Simulation summary

formula, space group, case, functional, result, measured
YGe, "I4₁/amd, no. 141", -, r2SCAN meta-GGA, mean energy of a set of vacancies 1.59 eV, -
ZrRuIrGa, Pmmm, (011) surface, r2SCAN meta-GGA, work function 4.22 eV, -
Nd₂GaAlO₆(100) surface, "P2₁/c, no. 14", -, r2SCAN meta-GGA, surface energy 1.63 J/m², -
Ga3AlO6, Pna21, -, r2SCAN+rVV10, shear modulus 88 GPa; Young's modulus 232 GPa, -
Ca₃HfZn₁₀, "Immm, no. 71", "point defect Vac_Hf[0], hafnium-rich environment", r2SCAN meta-GGA, formation energy 0.91 eV, -
V₂Mo₂O₁₁, "P2₁/m, no. 11", -, r2SCAN meta-GGA, density 4.12 g/cm³; energy above competing phases 33 meV/atom; cohesive energy 5.68 eV/atom, -
Cs₂SnF₄, "I4/mmm, no. 139", -, r2SCAN meta-GGA, bulk modulus 34 GPa, -
Ni₅Fe₄S₄, "I4/m, no. 87", -, r2SCAN meta-GGA, largest atomic moment 3.02 μB; magnetisation 0.00 T; size of the spin polarisation at Fermi level 0.00 %; lead of parallel spins over the best other order -29 meV per magnetic atom, -
HfI2Cl2, P2/c, -, r2SCAN+rVV10, formation energy -1.59 eV per atom, -
Sr₃MgCdAs₂Se₂, "R3m, no. 160", -, r2SCAN+rVV10, bulk modulus 51 GPa, -
Mg₃Cu₂(221) surface, "P4₁32, no. 213", -, DFT-LDA, surface energy 1.09 J/m², -
SrCa₃GeSi, "R3̄m, no. 166", -, HSE06 hybrid DFT, volume 32.5 Å³ per atom, -
NiPdAu₅CdIn, "P1, no. 1", -, r2SCAN meta-GGA, shear modulus 26 GPa; Young's modulus 73 GPa, -
rock-salt scandium monosulfide, -, -, r2SCAN+rVV10, volume 17.5 Å³ per atom, volume = 17.23 Å³/atom (diffraction)
BVO (BiVO₄), "P3₂12, no. 153", -, r2SCAN meta-GGA, volume 17.3 Å³ per atom, BiVO4 (Pbcn): volume = 13.46 Å³/atom (diffraction)
Mg₃₀HgZnSe₃₁, "P4mm, no. 99", -, "the study of doping limits (r2SCAN+rVV10, against HSE06's band edges)", p-type doping limit above the valence-band top 0.84 eV; n-type doping limit below the conduction-band bottom 1.15 eV; lower doping limit 0.84 eV, -